AuSb [P63/mmc]
functional: vdW-DF2
volume: 27.5 Å³/atom

rhombohedral RbK4AuSb2 [R-3m, #166]
functional: PBEsol+D3
volume: 35.4 Å³/atom

orthorhombic BaSrCa$_2$Si$_2$ [Pmn2$_1$]
functional: PBEsol
volume: 30.5 Å³/atom

tetragonal TiMoRu$_3$Ir$_3$ [P4mm]
functional: revTPSS
volume: 14.0 Å³/atom

monoclinic Ga$_4$PN$_2$Sb [Pm]
functional: vdW-DF3-opt1
volume: 16.7 Å³/atom

monoclinic HfSnO$_4$ [C2/m]
functional: BEEF-vdW
volume: 15.0 Å³/atom

Co2ZnGe2 [P-3m1]
functional: vdW-DF-C09
volume: 13.4 Å³/atom

rhombohedral K$_3$Cu$_3$Sb$_2$ [R-3m]
functional: LDA
volume: 25.3 Å³/atom

tetragonal MgIn$_2$GeN$_4$ [I-42m]
functional: r2SCAN
volume: 13.6 Å³/atom

trigonal Cd$_2$ZnSSe$_2$ [P3m1]
functional: Stillinger-Weber (force field)
volume: 25.0 Å³/atom

copper(II) molybdate-III [P-1], -1.5% equibiaxial strain in (010)
functional: PBEsol
remark: not the ground state
volume: 10.8 Å³/atom
measured: unstrained CuMoO4 (P-1): volume 11.13 Å³/atom (diffraction)

trigonal TiSi$_3$C$_4$ [P3m1]
functional: mBEEF
volume: 10.9 Å³/atom

rhombohedral silver aluminum diselenide [R-3m]
functional: LDA
volume: 19.0 Å³/atom
measured: AgAlSe2 (I-42d): volume 23.83 Å³/atom (diffraction)

tetragonal Pd$_2$AgSn [P4/mmm]
functional: vdW-DF3-opt2
volume: 17.0 Å³/atom

orthorhombic W$_2$TiMoTe$_8$ [Pmm2]
functional: rVV10
volume: 26.9 Å³/atom

Li4NCl [R-3m], -0.5% biaxial strain in the (0001) plane
functional: rev-vdW-DF2
volume: 12.8 Å³/atom

tetragonal PtPdCu$_6$ [P4/mmm]
functional: AM05
volume: 12.3 Å³/atom

tetragonal iron dioxide [P4$_2$nm], under uniaxial strain of +1.6% in the [100] direction
functional: r2SCAN
volume: 8.8 Å³/atom
measured: unstrained FeO2 (P1): volume 14.21 Å³/atom (diffraction)

Ge5Si [I-4m2], +1.6% biaxial strain in the (001) plane
functional: rSCAN
volume: 22.8 Å³/atom

WTe2 [R3m]
functional: rVV10
volume: 26.8 Å³/atom

Y3NiZn2Al3 [P-62m]
functional: r2SCAN+rVV10
volume: 19.3 Å³/atom

monoclinic Cu$_2$ZnSnSeTe$_3$ [Cm], +3% equibiaxial strain in (001)
functional: HSE06
volume: 28.2 Å³/atom

monoclinic Mg$_3$Zn$_2$O$_5$ [C2/m]
functional: MACE-MPA-0 (machine-learned potential)
volume: 9.9 Å³/atom

tetragonal erbium oxide fluoride [P4/nmm]
functional: r2SCAN
volume: 11.4 Å³/atom

tetragonal AgCu$_2$SiS$_4$ [I-42m]
functional: LDA
volume: 17.7 Å³/atom

GaAl4N2As3 [R3m], -0.75% biaxial strain in the (0001) plane
functional: PET-MAD-S 1.6 (machine-learned potential)
volume: 17.2 Å³/atom

NbF2Cl2 [P2/c], at 4.5 GPa
functional: rVV10
volume: 17.4 Å³/atom

rhombohedral HgInPTe [R3m]
functional: LDA
volume: 29.0 Å³/atom

rhombohedral Na$_2$LiAg$_3$C$_6$ [R32]
functional: PET-MAD-S 1.6 (machine-learned potential)
volume: 19.9 Å³/atom

hexagonal niobium mononitride [P-62m]
functional: OFR2
volume: 11.4 Å³/atom
measured: NbN (Fm-3m): volume 10.47 Å³/atom (diffraction)

alpha-wolfram, under uniaxial strain of -0.5% in the [111] direction
functional: PBEsol
volume: 15.6 Å³/atom
measured: unstrained W (Im-3m): volume 15.85 Å³/atom (298 K, diffraction)

orthorhombic Al$_4$NAs$_3$ [Amm2], +0.5% equibiaxial strain in (001)
functional: GFN1-xTB (tight binding)
remark: doubtful: it relaxed to a cell whose proportions differ from the given one's by over 8%
volume: 18.2 Å³/atom